- Bi2Pd (I4/mmm), -2.4% uniaxial strain along [110]: DFT (LDA) lowest optical phonon at the zone centre (negative if imaginary) 38.10 cm⁻¹
- Ge1 O2 Sn1 (Cm): rev-vdW-DF2 volume 16.6 Å³ per atom
- YGaAl4N6 (Cm), +1.5% biaxial strain in the (100) plane: DFT-PBEsol longest distance from Ga to its first shell of neighbours 2.021 Å, strain normal to the (100) plane -1.267 %
- F4 Fe1 Mg1 (Cmmm): PET-OMat-S (machine-learned potential) volume 12.1 Å³ per atom
- Cr3 La1 O8 Sr2 (P4/mmm): PBE+U lattice constant a 3.956 Å, lattice constant c 11.85 Å
- α-germanium nitride, under biaxial strain of -2.4% in the (0001) plane, other dimensions fixed: DFT-PBEsol (remark: doubtful) hole mass (harmonic mean over directions) 1.431 m_e
- Fe1 Ni9 Pt2 (Cmmm), (001) plane strained biaxially by +1.5%: DFT-PBE volume 12.0 Å³ per atom
- O7 P2 V1 (P2$_{1}$/c), (001) plane strained biaxially by -0.8%: PET-OMat-S (machine-learned potential) volume 13.3 Å³ per atom; vs experimental value: unstrained O7 P2 V1 (P21): volume = 12.38 Å³/atom (diffraction)